{"compound": "AlSiS", "space_group": "R-3m", "method": "DFT-r2SCAN", "e-ph coupling parameter for 0.1 doped holes per atom using the r²SCAN functional": 2.14, "ω_log (r2SCAN, 0.1 holes/atom) [meV]": 6.7, "superconducting Tc from an anisotropic r2SCAN calculation at a hole concentration of 0.1 per atom [K]": 15.3, "r2SCAN Tc for p-type doping of 0.1 holes per atom [K]": 15.4}
{"compound": "Y2MnFeO6", "space_group": "P21/c", "method": "r²SCAN+U", "energy gain of noncollinear order over the lowest collinear state [meV per magnetic atom]": 0.0, "energy gain of noncollinear order at fixed geometry [meV per magnetic atom]": 0.0, "stabilisation energy of non-coplanar magnetic order with respect to the lowest-energy planar or collinear order [meV per magnetic atom]": 0.0, "energy lowering from the trial's own spin structure to the most stable one found, whether collinear or non-collinear [meV per magnetic atom]": 0.0, "net moment per magnetic atom from an unconstrained noncollinear calculation [Bohr magnetons]": 0.00, "magnetisation μ₀M with spins free to rotate [T]": 0.00}
{"compound": "Rb₂Te₂", "space_group": "P6̄2m, hexagonal", "method": "AMSET without the carriers' screening of phonons (r²SCAN's bands fitted to HSE06's, with spin-orbit coupling)", "POP share of the total electron scattering rate at room temperature (pure crystal) [%]": 93, "n-type power factor anisotropy at room temperature (AMSET, best-axis peak over worst-axis value at the same doping)": 1000, "maximum n-type power factor along the best axis at room temperature (AMSET) [μW/(cm K²)]": 33.0, "n-type electrical conductivity from AMSET at a carrier density of 10¹⁹ cm⁻³ and T = 300 K [S/cm]": 42, "electron mobility at n = 10¹⁹ cm⁻³ and 300 K (AMSET) [cm²/(V s)]": 26}
{"compound": "MgTi2O4", "space_group": "Cc", "method": "r²SCAN+U", "bulk elastic modulus [GPa]": 163}
{"compound": "FeCo₆Al₅", "space_group": "Cmmm, orthorhombic", "method": "Meep, on r²SCAN", "wire-grid polarizer extinction ratio at 365 nm [dB]": 20.3, "transmission of the wire grid at 365 nm [%]": 64}
{"compound": "cadmium telluride", "system": "temperature: 300", "expt.": "thermal conductivity 7.5 W/(m K) (300 K)", "method": "DFT-HSE06", "lattice thermal conductivity along the c axis at room temperature (BTE, HSE06) [W/m-K]": 6.80}
{"compound": "Na₃Sr₂TaO₆", "space_group": "C2/m, monoclinic", "system": "(101̄) facet", "method": "DFT-r2SCAN", "surface energy [J/m^2]": 0.68}
{"compound": "YMoN₂", "space_group": "P1̄, triclinic", "system": "(22̄1) facet", "method": "DFT-r2SCAN", "surface energy [J/m^2]": 1.28}
{"compound": "alpha-quartz-type iron phosphate", "method": "r²SCAN+U", "computed direct band gap [eV]": 3.01}
{"compound": "Zn4Se3S", "space_group": "R3m", "system": "temperature: 600, bands: hse06, doping: 19", "method": "Boltzmann transport at a constant relaxation time (r²SCAN's bands fitted to HSE06's, with spin-orbit coupling)", "Seebeck coefficient at 600 K and a hole concentration of 10¹⁹ cm⁻³ in the constant relaxation time approximation [μV K⁻¹]": 357, "transport effective mass at a hole density of 10¹⁹ cm⁻³ and 600 K [m_e]": 0.80, "hole Fermi-surface complexity factor (carrier density 10¹⁹ cm⁻³, T = 600 K)": 1.0, "p-type power factor maximised over carrier concentration at 600 K for a 10 fs scattering time [μW/(cm K²)]": 11.7, "doping-optimized p-type power factor along the most favorable axis at 600 K for a 10 fs scattering time [μW/(cm K²)]": 14.9, "peak σS² along the most favourable axis relative to σS² along the least favourable axis at equal p-type doping (600 K)": 2.9}
{"compound": "cubic double perovskite barium zinc tungstate", "method": "DFT-HSE06", "computed direct band gap [eV]": 4.64, "computed Eg (with SOC) [eV]": 4.55, "ρ [g cm⁻³]": 7.68, "signed distance to the hull of all other phases (positive above) [meV per atom]": -4}
{"compound": "AgGa₃As₂Te₂", "space_group": "P4̄m2, tetragonal", "method": "Boltzmann equation in r²SCAN+rVV10", "wave-like tunneling fraction of the lattice thermal conductivity at room temperature from the Boltzmann transport equation with r2SCAN [%]": 3.92, "anisotropy factor κ_lat(max)/κ_lat(min) at room temperature from the BTE with the r2SCAN meta-GGA": 3.31, "worst-direction phonon thermal conductivity kph at room temperature (Boltzmann transport, r2SCAN) [W/m-K]": 0.96, "mean relative spectral width of the phonon modes at room temperature from Boltzmann transport theory at the r²SCAN level [%]": 2.49, "direction-averaged lattice thermal conductivity κL at room temperature from dispersion-corrected r2SCAN [W/m-K]": 2.43}
{"compound": "Ba₃Yb₂O₅Te", "space_group": "P4/mmm, tetragonal", "method": "DFT-r2SCAN", "ρ [g cm⁻³]": 7.10, "signed distance to the hull of all other phases (positive above) [meV per atom]": 0, "E_coh per atom [eV per atom]": 5.42}
{"compound": "Al₂AsP", "space_group": "P4̄m2, tetragonal", "method": "DFT-HSE06", "computed direct band gap [eV]": 2.12}
{"compound": "o'-phosphorus pentoxide", "space_group": "Pnma, orthorhombic", "expt.": "density 2.89 g/cm³ (O′ (orthorhombic)); P4O10 (phase not stated): cohesive energy 1612.8 kcal/mol (crystalline, atomization enthalpy at 298 K, thermochemical enthalpies)", "method": "r²SCAN+rVV10", "ρ [g cm⁻³]": 2.98, "signed distance to the hull of all other phases (positive above) [meV per atom]": -256, "E_coh per atom [eV per atom]": 5.21}
{"compound": "Sc4Zn", "space_group": "I4/mmm", "method": "DFT-r2SCAN", "bulk elastic modulus [GPa]": 63}
{"compound": "AgCu₂NbSe₄", "space_group": "P4̄2m, tetragonal", "method": "DFT-r2SCAN", "ρ [g cm⁻³]": 5.39, "signed distance to the hull of all other phases (positive above) [meV per atom]": -9, "E_coh per atom [eV per atom]": 3.98}
{"compound": "Ca₂TmSbO₆", "space_group": "R3̄, rhombohedral", "method": "DFT-HSE06", "ρ [g cm⁻³]": 5.93, "signed distance to the hull of all other phases (positive above) [meV per atom]": -17}
{"compound": "Ti₇Sn₃H₂", "space_group": "Cmmm, orthorhombic", "method": "DFT-r2SCAN", "G-modulus [GPa]": 49, "Young's modulus E [GPa]": 128}
{"compound": "diopside (CaMgSi2O6)", "space_group": "C2/c", "expt.": "thermal conductivity 6.65 W/(m K) (300 K), thermal conductivity 5.02 W/(m K) (diopside)", "method": "DFT-r2SCAN", "r2SCAN-BTE κl ∥ a at room temperature [W/m-K]": 6.80, "κL along b at room temperature (r2SCAN, phonon BTE) [W/m-K]": 6.01, "c-axis lattice thermal conductivity at room temperature from the Boltzmann transport equation with r2SCAN [W/m-K]": 10.44, "phonon MFP at 50% of cumulative κL at room temperature from the Boltzmann transport equation with r2SCAN [nm]": 23.2, "isotopically pure average lattice thermal conductivity at room temperature (r2SCAN, BTE) [W/m-K]": 7.90, "four-phonon scattering fraction for heat-carrying modes at room temperature from the Boltzmann transport equation with r2SCAN [%]": 6.9}
{"compound": "CaMg₃Au₂", "space_group": "Pmc2₁, orthorhombic", "method": "DFT-r2SCAN", "heat of formation [eV per atom]": -0.59}
{"compound": "ScGaO₃", "space_group": "C2/m, monoclinic", "method": "r²SCANh", "computed direct band gap [eV]": 5.14, "ρ [g cm⁻³]": 4.62, "signed distance to the hull of all other phases (positive above) [meV per atom]": -2}
{"compound": "Ga₂VO₄", "space_group": "Imma, orthorhombic", "method": "Boltzmann equation in r²SCAN+U", "remark": "without scattering by electrons or spins", "ratio of κph along the most conductive direction to that along the least conductive (300 K, Boltzmann equation, r²SCAN+U)": 1.12, "κ_lat along the lowest-conductivity axis (T = 300 K, BTE, r²SCAN+U) [W/m-K]": 22.84, "average lattice thermal conductivity at room temperature from the Boltzmann transport equation with r2SCAN+U [W/m-K]": 23.81, "mean phonon thermal conductivity κph at room temperature and 50 nm grain size calculated using r2SCAN with a Hubbard U correction [W/m-K]": 8.6}
{"compound": "Mg₂Mo₃O₈", "space_group": "P6₃mc, hexagonal", "method": "phonons at Γ and the response to a field (r²SCAN+U)", "static relative permittivity supplied to AMSET": 11.3, "effective polar-mode energy Epo [meV]": 73}